{"compound": "wurtzite MgTe", "method": "QSGW", "theoretical smallest direct gap [eV]": 4.430, "lab value": "band gap = 3.49 eV (β, wurtzite, direct)"}
{"compound": "RbKO", "space_group": "P4/nmm", "method": "DFT-LDA", "theoretical smallest direct gap [eV]": 1.307}
{"compound": "Al₂GaLuO₆", "space_group": "R3m", "method": "DFT-LDA", "theoretical smallest direct gap [eV]": 3.002}
{"compound": "Mg₄Se₃O", "space_group": "P4̄3m", "method": "HSE06 hybrid DFT", "theoretical smallest direct gap [eV]": 2.210}
{"compound": "ZnInScSe₃", "space_group": "Cmcm", "system": "+1% (010) biaxial strain", "method": "HSE06 hybrid DFT", "theoretical smallest direct gap [eV]": 2.046, "energy relative to the unstrained cell [meV/atom]": 1.317, "mean in-plane stress, positive in tension [GPa]": 0.825}
{"compound": "AgYSrS₂Se", "space_group": "Cmcm", "method": "HSE06 hybrid DFT", "theoretical smallest direct gap [eV]": 2.553}
{"compound": "SnSi₇", "space_group": "Cm", "method": "GLLB-SC", "theoretical smallest direct gap [eV]": 0.855}
{"compound": "AlCuC₄N₄", "space_group": "P4̄3m", "method": "BLYP+U", "theoretical smallest direct gap [eV]": 3.929}
{"compound": "Y₂InScN₄", "space_group": "C2/m", "method": "MS2", "theoretical smallest direct gap [eV]": 1.630}
{"compound": "GaAgGeSe₄", "space_group": "I4̄", "method": "WC", "theoretical smallest direct gap [eV]": 0.899, "lab value": "Ag0.5Ga0.5Ge0.5Se2 (alloy, I-42d): band gap = 1.85 eV (optical absorption)"}
{"compound": "AlGaScN₃", "space_group": "P3m1", "system": "-0.75% (0001) biaxial strain", "method": "HSE06 hybrid DFT", "theoretical smallest direct gap [eV]": 3.187}
{"compound": "Pb2CdS2Se", "space_group": "Cm", "method": "DFT-LDA", "theoretical smallest direct gap [eV]": 1.005}
{"compound": "MgZn2O3", "space_group": "P63mc", "method": "DFT-LDA", "theoretical smallest direct gap [eV]": 1.539, "lab value": "MgZn2O3 (alloy, P63mc): band gap = 3.99 eV (film, optical transmission)"}
{"compound": "LuRhF6", "space_group": "R-3", "method": "r²SCAN0", "theoretical smallest direct gap [eV]": 5.881}
{"compound": "AlGaZnS₂O₂", "space_group": "C2", "system": "+1% (001) biaxial strain", "method": "DFT-LDA", "theoretical smallest direct gap [eV]": 1.440}
{"compound": "SnCdP₂", "space_group": "I4̄2d", "system": "same cell size and shape as ZnSnP₂", "method": "r2SCAN meta-GGA", "theoretical smallest direct gap [eV]": 1.433, "lab value": "unstrained SnCdP2 (chalcopyrite, I-42d): band gap = 1.17 eV (direct, lowest interband transition A)"}
{"compound": "CaPbO3", "space_group": "C2/m", "method": "DSH", "theoretical smallest direct gap [eV]": 3.493}
{"compound": "Rb₂K₂SSe", "space_group": "P4mm", "method": "B1WC", "theoretical smallest direct gap [eV]": 2.716, "median energy of the optical transitions [eV]": 6.463}
{"compound": "ZrHfO₄", "space_group": "P4̄m2", "system": "[001]–[110] shear strain: +4.5%", "method": "GGA-PBEsol", "theoretical smallest direct gap [eV]": 4.333}
{"compound": "SnPb₂CaTe₄", "space_group": "P2/m", "method": "DD-r²SCANH", "theoretical smallest direct gap [eV]": 0.925}
{"compound": "Nb₂O₅", "space_group": "Pmmn", "method": "optB88-vdW", "theoretical smallest direct gap [eV]": 2.945, "lab value": "Nb2O5 (orthorhombic T-phase, Pbam): band gap = 3.42 eV (powder, UV-vis spectroscopy)"}
{"compound": "zinc-blende AlP", "space_group": "F4̄3m", "system": "+1.5% (111) biaxial strain", "method": "HSE06 hybrid DFT", "theoretical smallest direct gap [eV]": 3.807, "lab value": "unstrained AlP (F-43m): smallest direct gap = 3.6 eV (298 K, at zone centre)"}
{"compound": "Ga₅InP₆", "space_group": "P3m1", "method": "HSE06 hybrid DFT", "theoretical smallest direct gap [eV]": 1.713}
{"compound": "SnIrTiLi", "space_group": "F4̄3m", "system": "same cell size and shape as LiHfIrSn", "method": "HSE06 hybrid DFT", "theoretical smallest direct gap [eV]": 2.066}
{"compound": "Nb₂PbO₆", "space_group": "C2/m", "system": "(001)-plane biaxial strain: +3%, cell clamped out of plane", "method": "ωB97X", "theoretical smallest direct gap [eV]": 9.185}
{"compound": "CaRaSe₂", "space_group": "R3̄m", "system": "same cell size and shape as RaPbSe₂", "method": "HISS", "theoretical smallest direct gap [eV]": 3.602}
{"compound": "Zn₄Hg₂S₃Se₃", "space_group": "P3m1", "system": "uniaxially strained by +1% along [0001]", "method": "r2SCAN meta-GGA", "theoretical smallest direct gap [eV]": 0.879}
{"compound": "Al₂In₂As₃P", "space_group": "Pmm2", "method": "GW (G₀W₀@r²SCAN)", "theoretical smallest direct gap [eV]": 1.793}
{"compound": "monoclinic Ga₂S₃", "space_group": "Cc", "system": "uniaxially strained by -1% along [010]", "method": "HSE06 hybrid DFT", "theoretical smallest direct gap [eV]": 2.924, "energy relative to the unstrained cell [meV/atom]": 0.373, "uniaxial stress, positive in tension [GPa]": -0.529, "lab value": "unstrained Ga2S3 (Cc): band gap = 3.2 eV"}
{"compound": "zinc-blende GaAs", "method": "r²SCAN+D3(BJ)", "theoretical smallest direct gap [eV]": 1.077, "lab value": "band gap = 1.43 eV (sphalerite, at Γ)"}
{"compound": "Cd2Sn2SSe3", "space_group": "Pmm2", "system": "on the lattice of Pb2Sn2SSe3", "method": "HISS", "theoretical smallest direct gap [eV]": 1.195}
{"compound": "SiGe₇", "space_group": "P4̄m2", "system": "at 8 GPa", "method": "HSE06 hybrid DFT", "theoretical smallest direct gap [eV]": 0.999}